DFT results

According to r²SCAN, Au2Pt3 in R-3m has a mean atomic volume of 16.1 Å³ per atom.
As measured, KSrNb2O6F (Immm) has a volume of 15.00 Å³/atom (298 K, diffraction). At the r²SCAN level, KSrNb2O6F in Imma shows a mean atomic volume of 13.8 Å³ per atom.
According to HSE06, Na2HgGeTe4 in I-42m has a mean atomic volume of 30.4 Å³ per atom.
At the HSE06 level, Ca3Ga2Sn2GeO12 in I41/acd shows a mean atomic volume of 12.4 Å³ per atom.
According to r²SCAN, ZnFeTi4 in P4/mmm has a mean atomic volume of 15.1 Å³ per atom.
According to r²SCAN, In2AuY in Cmcm has a mean atomic volume of 22.9 Å³ per atom.
At the r²SCAN level, CuRh4Sc3 in P4/mmm shows a mean atomic volume of 15.4 Å³ per atom.
According to r²SCAN, LaNa3O3 in Pm-3m has a mean atomic volume of 16.4 Å³ per atom.